Computed values

HfClF3 in P-1 by rev-vdW-DF2 -> volumetric mass density 5.23 g/cm3, formation energy with respect to competing phases 49 meV/atom
LiN2 (lithium nitride) in P63/mmc by phonons alone in PBEsol, at 300 K -> electron mean free path at 300 K 5.2 nm
BaCo6Ni6B6 (barium cobalt nickel boride) in R-3m by a learned potential, Reuss's bound at 300 K, on a structure that the potential relaxed and DFT didn't -> MLIP-predicted bulk modulus (Reuss average) at 300 K 180.9 GPa
2H-LiNbSe2 in P63/mmc by HSE06 -> computed minimum vertical gap between the valence and conduction bands 1.76 eV, volumetric mass density 5.99 g/cm3, formation energy with respect to competing phases -53 meV/atom
LiMgGa3As4 (lithium magnesium gallium arsenide) in P-43m by HSE06+D3 -> computed bandgap energy 1.33 eV
CsCdP (cesium cadmium phosphide) in P-6m2 by r2SCAN, harmonic -> min ω_opt(Γ) (r2SCAN, < 0 if imaginary) 60 1/cm, highest Γ-point phonon frequency without LO-TO splitting (r2SCAN) 263 1/cm, minimum r2SCAN phonon frequency at cell-doubling zone-boundary points (negative if imaginary) 41 1/cm, largest imaginary phonon frequency (r2SCAN, given as negative, 0 if none) 0 1/cm, largest phonon wavenumber at the r2SCAN level 316 1/cm, r²SCAN mean phonon frequency 122 1/cm
LiScF4 in P2/c by r2SCAN -> bulk modulus K 51 GPa
TaO2(CNO) in C2 by r2SCAN+rVV10 -> formation enthalpy -1.28 eV per atom
rocksalt NaH by r2SCAN -> cell volume per atom 13.8 Å³ per atom [measured: volume = 14.53 Å³/atom (diffraction)]
Y6Th9P16 (yttrium thorium phosphide) in R-3m by r2SCAN -> formation energy with respect to competing phases 49 meV/atom, D(EF) 0.29 per eV per atom
VH2BO5 in Cc by r2SCAN -> computed bandgap energy 2.85 eV
Be(CN)2 in P-43m by r2SCAN -> formation enthalpy -0.14 eV per atom
Pt2Al3Si (platinum aluminum silicide) in Pn-3m by r2SCAN, from the optical spectrum -> Drude plasma energy ħω_p 6.23 eV
BaCdO2 (barium cadmium oxide) in Cmcm by r2SCAN -> conduction-band density of states effective mass 0.46 m_0, minimum directional electron effective mass 0.39 m_0, m*e along the heaviest axis 0.53 m_0, energy of the next band above the CBM at the same k-point, relative to the CBM 2.38 eV, hole DOS mass 3.45 m_0, effective hole mass mh* along the direction of smallest mass 0.64 m_0
BaAu2O2 (barium gold oxide) in I41/amd by r2SCAN -> cell volume per atom 19.2 Å³ per atom
Th-Os compound ThOs in Pm-3m by r2SCAN+rVV10 -> maximum local magnetic moment 0.35 μ_B, μ0M 0.00 T, absolute value of the spin polarization at EF 0.0 %, energy change from FM to the most stable non-FM ordering -15.1 meV per magnetic atom
BaZnO2 (barium zinc oxide) in Pnma, spin-restricted by r2SCAN -> computed minimum vertical gap between the valence and conduction bands 2.73 eV
Li15Cu8Si8 (lithium copper silicide) in F-43m by r2SCAN -> computed bandgap energy 0.00 eV
Pt-Al compound Pt2Al3 in P-3m1 by PBEsol -> electrical resistivity of a square nanowire 8 nm wide at 300 K 20.9 micro-ohm cm
MgIr4Al3 in P4/mmm by PBEsol -> electrical resistivity of a square nanowire 8 nm wide at 300 K 13.6 micro-ohm cm
CdZn(SCN)4 in I-4 by r2SCAN -> total magnetic moment per atom 0.00 μB per atom
NaBa4B3P6 in Im-3m by r2SCAN -> computed minimum vertical gap between the valence and conduction bands 1.70 eV
LiPdH (lithium palladium hydride) in Pmm2 by r2SCAN -> volumetric mass density 6.39 g/cm3, D(EF) 0.13 per eV per atom
Ga2GeSe2 in P3m1 by r2SCAN+rVV10 -> formation enthalpy -0.53 eV per atom
LiClO2 in P42/ncm by r2SCAN+rVV10 -> frequency of the lowest-lying optical mode 67 1/cm, maximum phonon frequency ω_max at Γ (with NAC) 862 1/cm, total bandwidth of hyperbolic dispersion 175 1/cm, lowest polar phonon frequency 165 1/cm
Pd-Cd-Zn compound Pd2CdZn in P4/mmm by r2SCAN -> volumetric mass density 10.54 g/cm3, formation energy with respect to competing phases -1 meV/atom, cohesive energy 3.22 eV per atom, D(EF) 0.22 per eV per atom
Sr-Pt compound Sr2Pt in R-3m by r2SCAN -> formation enthalpy -0.67 eV per atom
NaCaTi2VSiO10 in C2 by r2SCAN -> total magnetic moment per atom 0.00 μB per atom
Y-Ir compound YIr2 in P63/mmc, wavelength: 633, thickness: 10 by r2SCAN -> CIELAB chroma 3, flat-surface solar absorptance 37 %, visible light transmittance of a film 10 nm thick 15 %, spectral bandwidth of optical hyperbolicity 0.00 eV, difference in %R between polarizations (λ = 633 nm) 1 points
Ba-Pd-Bi compound BaPdBi2 in Cmcm by r2SCAN -> root-mean-square Fermi speed ⟨v_F²⟩^(1/2) 6.64 10⁵ m/s, plasma frequency anisotropy ωp,mid/ωp,min 1.6
Ti2B2C in R-3m by r2SCAN -> total magnetic moment per atom 0.00 μB per atom
RbAuO2 (rubidium gold oxide) in Cmcm by G0W0 with spin-orbit coupling -> computed bandgap energy 4.11 eV